Simulation summary

In experiments on unstrained In2O3 (Ia-3), the volume is 12.94 Å³/atom (diffraction). With SevenNet-l3i5 (machine-learned potential), we obtain for bixbyite In<sub>2</sub>O<sub>3</sub> (-1.5% equibiaxial strain in (111)) a volume of 13.4 Å³/atom.
With hybrid DFT (HSE06), we obtain for HgMg<sub>7</sub>S<sub>6</sub>Se<sub>2</sub> [P3m1] a volume of 23.9 Å³/atom.